Compound	Symmetry	Case	experimental value	Method	Remark	Result
GaInO₃ II	-	-4.5% (112̄0) biaxial strain, out-of-plane dimension fixed	-	PET-OMat-S (machine-learned potential)	-	strain energy 62.19 meV/atom; ⟨σ∥⟩ (tension positive) -20.33 GPa
MoNb₂Ta₂C₅	R3̄m	(0001) biaxial strain, ε = +2%	-	DFT-PBE	-	calculated VBM–CBM gap 0.00 eV
double perovskite Ba₂MgTeO₆	-	-	-	RPBE	-	calculated direct band gap 2.274 eV
ordered LiTa₀.₅Nb₀.₅O₃	C2	uniaxially strained by +1% along [001]	-	DFT-PBE	-	me* 2.10 m0
CrVCl6	R3	-	-	rev-vdW-DF2	-	ρ_calc 3.009 g/cm3; ⟨dNN⟩ 2.346 Å; cell parameter a 5.928 Å; c 17.18 Å; ⟨d⟩ from the V site to its 6 NNs 2.368 Å
Ta₅W₃	P2/m	shear strain of +4.5% between the [001] and [010] directions	-	RPBE	-	average DOS within approximately ±0.2 eV of the Fermi level 0.773 states/eV per atom
ordered In₁.₅Ga₀.₅NAs	Pmm2	-	-	PET-MAD-S 1.6 (machine-learned potential)	-	θD from the mean sound velocity 303.4 K
Zn₂Na₂O₃	P4₃2₁2	-	-	DFT-PBEsol	-	mh* (harmonic average over directions) 0.827 m0
AgK₅Te₃	P6̄2m	-	-	DFT-PBEsol	-	frequency of the lowest Γ-point optical mode (negative values denote imaginary frequencies) 23.27 cm^-1
cubic strontium titanate	-	uniaxially strained by -4.5% along [111]	-	DFT-PBEsol	-	strain energy 22.70 meV/atom; uniaxial tensile stress (negative in compression) -13.69 GPa
ZrTiO4	Cmmm	+3% uniaxial strain along [001]	unstrained ZrTiO4 (alloy, Pbcn): band gap = 3.65 eV (diffuse reflectance at room temperature)	PBE0	-	calculated direct band gap 4.636 eV
Au₄Ni	Im3̄m	-	-	PET-OMat-S (machine-learned potential)	-	polycrystalline longitudinal sound velocity 3.198 km/s; aggregate shear-wave velocity VS 1.376 km/s; θD from the mean sound velocity 172.2 K
GaAgPtIn	F4̄3m	-	-	DFT-PBEsol	-	mean magnitude of the group velocity on the Fermi surface 7.825 10⁵ m/s
AuCu3-type Tl₃La	-	-	-	DFT-PBEsol	-	bulk modulus K 54 GPa
W₂C (ditungsten carbide)	Pbcn	-	-	DFT-r2SCAN	-	average DOS within approximately ±0.4 eV of the Fermi level 0.457 states/eV per atom
BiLiPd₂	P4/mmm	P4/mmm ordered phase, 67% dissimilar pairs	-	DFT-PBEsol	-	average DOS within approximately ±0.4 eV of the Fermi level 0.517 states/eV per atom; relative energy E_rel (reference: Fm3̄m ordering) 36.85 meV/atom
ZnNiLu	Pnma	-	-	DFT-PBE	-	magnetization M 0.00 μB/atom
Ga6PAs5	P3m1	+1.2% biaxial strain in the (10-10) plane	-	DFT-r2SCAN	-	calculated direct band gap 0.858 eV
SrSbBr	Fmmm	-	-	SevenNet-0 (machine-learned potential)	-	volume 34.6 Å³ per atom
CdHg₂STe₂	Imm2	-	-	DFT-PBEsol	-	calculated VBM–CBM gap 0.00 eV
Zn2SnGeO6	R3	-	-	DFT-PBEsol	-	mh* (harmonic average over directions) 2.347 m0
CdI2-type manganese(II) iodide	-	at 4 GPa	-	rev-vdW-DF2	not the ground state	relative change in volume ΔV/V0 -12.47 %
ordered Mg₀.₅Zn₀.₅O	P3m1	-	-	DFT-r2SCAN	-	ΔE relative to Cm -0.11 meV/atom
Fe₂NO₅	I4₁/amd	-	-	CHGNet 0.3.0 (machine-learned potential)	without LO-TO splitting	highest phonon wavenumber at q = 0 (without LO–TO splitting) 1075 cm^-1
cubic cesium lead bromide	Pm3̄m	-	-	DFT (LDA)	-	calculated VBM–CBM gap 1.47 eV
NiMnVSi	F4̄3m	at 16 GPa	-	DFT (LDA)	-	calculated VBM–CBM gap 0.00 eV
Zn₂SrN₂	P3̄m1	-	-	DFT-PBEsol	-	volume 13.3 Å³ per atom
Pt₃Se₄Te₂	P3̄m1	P3̄m1 ordered phase, 67% dissimilar pairs	-	r2SCAN+rVV10	-	average DOS within approximately ±0.2 eV of the Fermi level 0.320 states/eV per atom
Ni₃Pd₃Rb₄S₈	C2	(001) biaxial strain, ε = -1%	-	DFT-r2SCAN	-	volume 23.4 Å³ per atom
BiInSb2Te6	-	sheet, -1.2% biaxial strain in its plane	-	DFT-PBEsol	doubtful	VBM depth below vacuum 4.85 eV
NiPt₂Co₂Fe₅	P4/mmm	uniaxially strained by -2% along [110]	-	DFT-r2SCAN	-	magnetization M 1.95 μB/atom
MnZn4S5	P3m1	-1.6% biaxial strain in the (11-20) plane	-	DFT-PBE	-	volume 20.3 Å³ per atom